Within r2SCAN+U, CrTiF6 (I4/mmm, No. 139) is found to have a formation energy of -3.29 eV/atom.

FeMo<sub>4</sub>Ta<sub>5</sub>(11-20) surface (No. 166) was studied in r2SCAN, where its work function equals 4.63 eV.

Within r2SCAN, PdNi<sub>2</sub>P(0 1 0) surface (No. 63) (spin-unpolarized) is found to have a work function of 4.64 eV.

Within r2SCAN+rVV10, Bi<sub>4</sub>Mg<sub>3</sub>Sb<sub>2</sub>(0 0 1) surface (No. 2) is found to have a surface energy of 0.56 J/m2.

Hf<sub>4</sub>N<sub>3</sub>(1 0 1) surface (No. 12) was studied in r2SCAN, where its work function equals 3.05 eV.

Within HSE06, Sr2HfO4 (Pbam) is found to have a magnetic moment of 0.00 μB/atom.

Sn<sub>7</sub>RhAg<sub>16</sub>Se<sub>16</sub>S<sub>8</sub> (No. 6) was studied in r2SCAN+rVV10, where its volume equals 25.3 Å³/atom.

Within r2SCAN, AlFe<sub>3</sub>Mn<sub>4</sub> (No. 99) is found to have a shear modulus of 40 GPa and a Young's modulus of 106 GPa.

Within G0W0@r2SCAN, RuBiSe (No. 14) (start: r²SCAN) is found to have a least direct gap by G0W0 from r2SCAN of 0.84 eV and an excess of the least direct gap over the band gap by G0W0 from r2SCAN of 0.18 eV.

Within r2SCAN, In<sub>2</sub>Zr<sub>3</sub>N (No. 213) is found to have a bulk modulus of 137 GPa.

GaIr<sub>3</sub>Pu<sub>2</sub>(0001) surface (No. 166) was studied in RPBE, where its adsorption energy of H by RPBE equals -0.326 eV.

Nb<sub>15</sub>BiN<sub>20</sub> (No. 8) was studied in r2SCAN, where its density equals 7.46 g/cm³, its energy above competing phases equals 153 meV/atom, its cohesive energy equals 6.43 eV/atom and its states at Fermi level equals 0.17 per eV per atom.

Within r2SCAN, Ru<sub>2</sub>BaGe<sub>2</sub> (No. 70) is found to have a magnetic moment of 0.00 μB/atom.

Within r2SCAN, Ir<sub>4</sub>Sc<sub>5</sub>Ge<sub>10</sub> (No. 127) is found to have a bulk modulus of 135 GPa.

Dy2PbN (P63/mmc, No. 194) was studied in r2SCAN, where its shear modulus equals 58 GPa and its Young's modulus equals 145 GPa.

Interstitial H in SrMgPd (Pnma) was studied in r2SCAN, where its binding energy of one added H atom equals 0.24 eV, its volume that one added H atom takes up equals 6.9 Å³ and its change of the cell's net moment with one H atom added equals 0.00 μB.

Within r2SCAN, Al<sub>2</sub>Pd<sub>6</sub>Gd<sub>3</sub>(1 0 0) surface (No. 229) is found to have a surface energy of 1.40 J/m2.

Experimentally, TiSb2 (I4/mcm) has a volume of 21.51 Å³/atom (293 K, diffraction). Within r2SCAN+rVV10, TiSb<sub>2</sub> (No. 140) is found to have a volume of 21.4 Å³/atom.

K<sub>2</sub>EuWO<sub>8</sub>P (No. 73) was studied in r2SCAN, where its mean linear thermal expansion at 300 K in the full quasi-harmonic approximation by r2SCAN equals 12.7 10⁻⁶/K and its share of the positive part of the expansion at 300 K that modes with a negative Grüneisen parameter cancel, by r2SCAN equals 4 %.

Within r2SCAN, L12 GaFe<sub>3</sub>(1 1 0) surface is found to have a surface energy of 2.28 J/m2.

CsCu2In9 (P6/mmm) was studied in r2SCAN+rVV10, where its density equals 7.02 g/cm³, its energy above competing phases equals 48 meV/atom, its cohesive energy equals 2.83 eV/atom and its states at Fermi level equals 0.43 per eV per atom.

Within r2SCAN, HgCd4Te5 (R3m) is found to have a bulk modulus of 40 GPa.

In experiments on ZnYAsO (P4/nmm), the band gap is 1.9 eV (optical). ZnYAsO (No. 129) was studied in HSE06+D3, where its calculated band gap equals 1.84 eV.

Within the study of a defect (r2SCAN, against HSE06's band edges), Cr substituting for Si in TiSi<sub>2</sub>O<sub>6</sub> (No. 15) is found to have a defect's formation energy in mid-gap, under the growth that favours it of 1.10 eV and a defect's formation energy in mid-gap on its cheapest site, under the growth that favours it of 1.10 eV.